Computed values

compound & symmetry & system & method & remark & result & experimental value \\
\hline
AlBAs2 & R3m & on the lattice of AlBP2 & SCAN & - & calculated E$_{gap}$ 0.35 eV & - \\
ScCrO$_{3}$ & R3c & - & HSE06 & - & highest spin moment of any atom 2.898 μB & ScCrO3 (Pnma): ordered moment 2.7 μB (for Cr, 1.5 K, neutron powder diffraction) \\
Co & Fm-3m & - & PBEsol & - & magnetic moment per atom 1.62 μB per atom & saturation moment per atom 1.7 μB (fcc, bulk phase value) \\
Li$_{2}$FeO$_{3}$ & Cmc2$_{1}$ & - & LDA & - & highest spin moment of any atom 2.356 μB & - \\
Na3BiO4 & Cmmm & - & PET-OMat-S (machine-learned potential) & without LO-TO splitting & highest-frequency Γ mode without LO–TO splitting 530 cm-1 & - \\
Ag2InN2I & I-4m2 & +1.5% biaxial strain in the (001) plane & PBEsol & - & near-Fermi-level density of states (DOS, window half-width ≈ 0.2 eV) 0.349 states/eV per atom; energy difference ΔE with respect to the unstrained lattice 5.286 meV per atom; average in-plane normal stress (+ tensile, − compressive) 3.228 GPa & - \\
In2GaAlO6 & R3 & -1.5% biaxial strain in the (0001) plane & PBEsol & - & relative change in the (0001) interplanar spacing 1.254 % & - \\
CaMnN2 & P63/mmc & no spin & rSCAN & doubtful: it includes the strain energy of another functional's geometry & ΔE vs. FM start 1649 meV per Mn atom & - \\
HfNbC2 & P4/mmm & - & r2SCAN & - & average volume per atom 11.8 A^3/atom & - \\
Rb4PtPdC4 & P-3m1 & - & LDA & doubtful: it includes the strain energy of another functional's geometry & ΔH$_{f}$ 0.04 eV atom⁻¹ & - \\
CuCr$_{2}$S$_{2}$Te$_{2}$ & Cm & (100) in-plane biaxial strain of -1.5% & MACE-MPA-0 (machine-learned potential) & - & energy difference ΔE with respect to the unstrained lattice 2.933 meV per atom; average in-plane normal stress (+ tensile, − compressive) -1.525 GPa & - \\
Hf$_{3}$ZrC$_{2}$N$_{2}$ & I4/mmm & (001)-plane biaxial strain: -2.25%, cell clamped out of plane & SevenNet-0 (machine-learned potential) & - & energy difference ΔE with respect to the unstrained lattice 25.68 meV per atom; average in-plane normal stress (+ tensile, − compressive) -15.91 GPa & - \\